First-principles data

We ran PET-OMAD-S (machine-learned potential) on Ca4BiAs in I4mm (at 1.5 GPa) and found that its volume is 28.1 A^3/atom.
We ran LDA on tetragonal Ge2 S1 Se3 Sn2 in I4/mmm, tetragonal (pressurized to 1 GPa) and found that its volume is 22.5 A^3/atom.
When RhCu2Al6 in I4/mmm (at 3 GPa) is calculated with PET-MAD-S 1.6 (machine-learned potential), the volume is 15.8 A^3/atom.
When ZrC (Fm-3m) is measured, the volume is 12.98 Å³/atom (298 K, diffraction). When B1 ZrC is calculated with PBEsol, the volume is 12.7 A^3/atom.
We ran MACE-MPA-0 (machine-learned potential) on orthorhombic Ga3 P2 Sb1 in Imm2, orthorhombic and found that its volume is 23.5 A^3/atom.
In experiments on Sb2 Te3 (R-3m), the volume is 31.24 Å³/atom (diffraction). When rhombohedral Sb2 Te3 in R-3m, rhombohedral is calculated with SevenNet-0+D3(BJ) (machine-learned potential), the volume is 31.3 A^3/atom.
We ran PBEsol on B20 CoSi in P2$_{1}$3, cubic (under biaxial strain of -1% in the (001) plane) and found that its volume is 10.4 A^3/atom.
In the lab, Ba2 N1 (R-3m) shows a volume of 35.03 Å³/atom (293 K, diffraction). When rhombohedral Ba2 N1 in R-3m, rhombohedral is calculated with rev-vdW-DF2, the volume is 35.6 A^3/atom.
When orthorhombic Al1 B1 N2 in Amm2, orthorhombic (pressurized to 0.5 GPa) is calculated with rVV10, the volume is 11.3 A^3/atom.
When orthorhombic MgSiN2 in Pna21 (-3% biaxial strain in the (100) plane) is calculated with PBEsol, the volume is 10.3 A^3/atom.
We ran PET-OMAD-S (machine-learned potential) on hexagonal Lu2 Ni12 P7 in P-6, hexagonal (under biaxial strain of +1.5% in the (0001) plane) and found that its volume is 12.0 A^3/atom.
We ran RPBE on tetragonal F2 O1 Sb2 Sr2 Ti2 in I4/mmm, tetragonal (under biaxial strain of +0.5% in the (001) plane) and found that its volume is 21.0 A^3/atom.